Simulation summary

- O11 Ta2 W2 (space group C2, #5): DFT-r2SCAN (remark: has imaginary modes; without LO-TO splitting) highest phonon wavenumber at q = 0 (without LO–TO splitting) 1012 cm-1
- Cl4 S1 Sm2 (space group C2/c, #15): DFT-r2SCAN (remark: without LO-TO splitting) highest phonon wavenumber at q = 0 (without LO–TO splitting) 308 cm-1
- Zn2NF (space group I-42d): DFT-r2SCAN (remark: without LO-TO splitting) highest phonon wavenumber at q = 0 (without LO–TO splitting) 721 cm-1
- C₂H₇N₄SBr (space group P1̄, #2): r²SCAN+rVV10 (remark: without LO-TO splitting) highest phonon wavenumber at q = 0 (without LO–TO splitting) 3544 cm-1
- Li4Ba3As4 (space group Immm): DFT-r2SCAN (remark: without LO-TO splitting) highest phonon wavenumber at q = 0 (without LO–TO splitting) 387 cm-1
- B4 Nb3 (space group Immm, #71): DFT-r2SCAN (remark: without LO-TO splitting) highest phonon wavenumber at q = 0 (without LO–TO splitting) 749 cm-1
- S1 Se2 Sr6 Te3 (space group C2/m, #12): r²SCAN+rVV10 (remark: without LO-TO splitting) highest phonon wavenumber at q = 0 (without LO–TO splitting) 192 cm-1
- cubic perovskite caesium germanium bromide: r²SCAN+rVV10 (remark: has imaginary modes; without LO-TO splitting) highest phonon wavenumber at q = 0 (without LO–TO splitting) 81 cm-1 [experiment: CsGeBr3 (R3m): highest zone-centre phonon 160 cm⁻¹ (powder, unpolarised Raman)]